{"compound": "Ca2MgSb2", "space_group": "Cmc21", "system": "nonmagnetic calculation", "method": "r²SCAN", "energy of formation [eV/atom]": -1.1}
{"compound": "CuLi5O3", "space_group": "Immm", "method": "r²SCAN", "energy of formation [eV/atom]": -1.7}
{"compound": "Ca2Pt3", "space_group": "Cmce", "method": "r²SCAN", "energy of formation [eV/atom]": -1.0}
{"compound": "AsBa2Cl", "space_group": "R-3m", "method": "r²SCAN", "energy of formation [eV/atom]": -2.0}
{"compound": "Na2S4O6·2H2O", "space_group": "C2", "method": "r2SCAN+rVV10", "energy of formation [eV/atom]": -1.3, "experimental value": "Na2S4O6(H2O)2 (phase not stated): formation enthalpy -550 kcal/mol, or -1.325 eV/atom (298 K)"}
{"compound": "HgO", "space_group": "Pccn", "method": "r2SCAN+rVV10", "energy of formation [eV/atom]": -0.4, "experimental value": "HgO (montroydite, Pnma): formation enthalpy -21.71 kcal/mol (red form)"}
{"compound": "CaLi2", "space_group": "P6/mmm", "method": "PBE", "energy of formation [eV/atom]": 0.0, "experimental value": "CaLi2 (P63/mmc): formation enthalpy -8.099 kJ/mol (solution calorimetry in liquid Al)"}
{"compound": "P2S6Zn2", "space_group": "R-3", "method": "r²SCAN", "energy of formation [eV/atom]": -0.5}
{"compound": "Tl3Fe2Cl9", "space_group": "P-3m1", "method": "r2SCAN+U+rVV10", "energy of formation [eV/atom]": -1.1}
{"compound": "Na2CdGeSe4", "space_group": "Pc", "method": "r2SCAN+rVV10", "energy of formation [eV/atom]": -0.8}
{"compound": "As4F2O13Zr2", "space_group": "C2", "method": "r2SCAN+rVV10", "energy of formation [eV/atom]": -2.1}
{"compound": "CoAlO3", "space_group": "R-3", "method": "r²SCAN", "energy of formation [eV/atom]": -2.3}